DFT results

## C₇H₁₂Cl₆N₆O₆ [C2], at p = 2 GPa
vdW-DF-cx results
average volume per atom: 10.4 Å^3/atom
lab value: C7H12Cl6N6O6 (C2) at ambient pressure: volume 12.30 Å³/atom (295 K, diffraction)

## RuW₅Ti₆ [Immm]
SevenNet-l3i5 (machine-learned potential) results
average volume per atom: 15.8 Å^3/atom